Crystal; Symmetry; System; measured; Method; Remark; Result
BaAlAs2O8; P-3m1; -; -; MACE-MPA-0 (machine-learned potential); -; volume 16 Å^3/atom
MgGeSe2; P6_3mc; constrained to the MgGeS2 lattice; -; rVV10; -; computed min. direct gap 2.002 eV
Ta2Nb2Au; C2/m; -; -; r2SCAN+SOC; -; ΔHf -0.1 eV atom⁻¹
chalcopyrite CuGaTe2; I-42d; +0.75% uniaxial strain parallel to [001]; -; optB88-vdW; -; "strain-induced change in total energy 0.713 meV atom⁻¹; uniaxial stress (tension positive) 0.301 GPa"
Li2AgAuZrS4; I222; -; -; DFT-LDA; -; volume 21 Å^3/atom
NaPt2S3; R-3m; on the lattice of NaPt2Se3; -; r2SCAN meta-GGA; without LO-TO splitting; ω_max(Γ) 347 cm-1
Li3Cu; Pmm2; -; -; HSE06 hybrid DFT; without LO-TO splitting; ω_max(Γ) 423 cm-1
Ba2AuAs; Fm-3m; -; -; DFT-LDA; -; lowest optical phonon frequency at Γ (imaginary shown as negative) 58.67 cm-1
Ba2CuNiO4; C2/m; -; -; SevenNet-l3i5+D3(BJ) (machine-learned potential); without LO-TO splitting; ω_max(Γ) 559 cm-1
CsCdP; P-6m2; -; -; DFT (PBEsol); doubtful: the gap is so narrow that the bands may be inverted; hole conductivity effective mass (directional harmonic mean) 0.187 mₑ
Cu2ZnTiS4; I-42m; -; -; DFT (PBEsol); -; electron effective mass m* 1.07 mₑ
SrSc2ZrO6; P-3m1; -; -; r2SCAN meta-GGA; without LO-TO splitting; ω_max(Γ) 809 cm-1
Lu2C3N6; R-3c; -; -; PET-MAD-S 1.6 (machine-learned potential); -; ΔHf -1.0 eV atom⁻¹
RuCo2GeSi2; P4mm; -; -; HSE06 hybrid DFT; -; computed bandgap energy 0.0 eV
CdZn4S4Te; R3m; -; -; Stillinger-Weber (force field); -; "second-order elastic constant C44 28.91 GPa; Poisson's ratio νH in the Hill approximation 0.328; polycrystalline longitudinal sound velocity 5.637 km/s; speed of sound (shear waves, polycrystal) 2.851 km/s; Debye characteristic temperature from elastic data 336.4 K"
B3P2N; P3m1; -; -; r2SCAN+SOC; -; volume 10 Å^3/atom
HfCoNiSi3; R3m; (0001) plane strained biaxially by +1%; -; HSE06 hybrid DFT; -; computed bandgap energy 0.0 eV
Ba2PbS3; P-3m1; -; -; DFT-LDA; -; electron effective mass m* 0.32 mₑ
Ba2MgS2Cl2; I4/mmm; -; -; DFT (PBEsol); -; ΔHf -2.1 eV atom⁻¹
Fe7Pt; Im-3m; -; -; EAM (force field); without LO-TO splitting; ω_max(Γ) 328 cm-1
BTeF; R3m; -; -; DFT-LDA; -; "second-order elastic constant C13 7.82 GPa; second-order elastic constant C33 33.91 GPa; second-order elastic constant C44 8.72 GPa; Poisson's ratio νH in the Hill approximation 0.218"
Pb2ZnO2I2; C2/m; -; -; rVV10; -; volume 25 Å^3/atom
RbCdClBr2; P2_1/m; (001)-plane biaxial strain: +1.5%, cell clamped out of plane; -; HSE06 hybrid DFT; -; computed min. direct gap 4.254 eV
HfZr3Nb2N6; P-6m2; -; -; DFT (PBEsol); -; K0 289 GPa
Pb3CdSnS5; R3m; -0.5% uniaxial strain parallel to [0001]; -; HSE06 hybrid DFT; -; "length of lattice vector a 4.131 angstrom; c-axis length 50.27 angstrom; crystal density 6.793 g/cm3; average nearest-neighbor distance ⟨dNN⟩ 2.889 angstrom; smallest first-neighbour distance of tin 2.896 angstrom; maximum first-shell bond length around tin 2.907 angstrom"
Ca2PtIn; P4/mmm; -; -; r2SCAN meta-GGA; -; volume 24 Å^3/atom
Mg2NbPd3; P4/mmm; -; -; DFT (PBEsol); -; ΔHf -0.6 eV atom⁻¹
CaAu2In2; I4/mmm; -; -; PET-OMat-S (machine-learned potential); without LO-TO splitting; ω_max(Γ) 146 cm-1
Zr2GeAsTe2; P-4m2; -; -; vdW-DF3-opt1; -; ΔHf -0.9 eV atom⁻¹
TaIr2; P2/m; -; -; r2SCAN+rVV10; -; average DOS within approximately ±0.4 eV of the Fermi level 0.455 states/eV per atom
cubic perovskite SrFeO3; -; -; saturation moment per atom 0.7 μB (in a saturating field, 4 K, pulsed-field magnetization along [111]); r2SCAN+rVV10; -; magnetization M 0.8 μ_B/atom
Ti2VAu; P4/mmm; -; -; WC; -; ΔHf -0.3 eV atom⁻¹